{"formula": "Tl2ZrBr6", "sg": "R-3, no. 148", "case": "sheet, 3 monolayers", "xc": "HISS+SOC", "E_vac − E_VBM [eV]": 7.67}
{"formula": "MgSc2Zr", "sg": "P4/mmm, no. 123", "case": "tungsten-for-zirconium substitution (WZr), 1/8 substitution", "xc": "sX-LDA", "density of states N(E) averaged over approximately E_F ± 0.4 eV [states/eV per atom]": 0.901}
{"formula": "Hf3GeN2", "sg": "P6_3/mmc, no. 194", "case": "neutral vacancy on the hafnium sublattice (VHf) (6-fold site), simulation box of 48 atoms", "xc": "r²SCAN", "mean outward relaxation of the nearest neighbours around the defect [Å]": 0.112, "displacement d_max of the most displaced host atom [Å]": 0.112}
{"formula": "chalcopyrite silver aluminum ditelluride", "xc": "PBE0", "atomic volume [Å3/atom]": 30.7, "expt.": "volume = 29.31 Å³/atom (diffraction)"}
{"formula": "MnRuNiAl", "sg": "F-43m, no. 216", "case": "(110) slab, d_slab = 8.2 Å", "xc": "LDA", "remark": "doubtful: it includes the strain energy of another functional's geometry", "surface formation energy [J/m^2]": 2.66}
{"formula": "ScPtAgIn", "case": "(110) film, thickness of about 12 Å, with substitution of the outermost Ag by Li", "xc": "MS0", "calculated electronic band gap [eV]": 0.00}
{"formula": "ZrAu2", "sg": "I4/mmm, no. 139", "case": "palladium-for-gold substitution (PdAu), 1/18 substitution", "xc": "PET-OMAD-S (machine-learned potential)", "substitutional energy [eV]": -0.49}
{"formula": "Nb3Si2", "sg": "P4/mbm", "xc": "r2SCAN-L", "density of states N(E) averaged over approximately E_F ± 0.4 eV [states/eV per atom]": 0.578}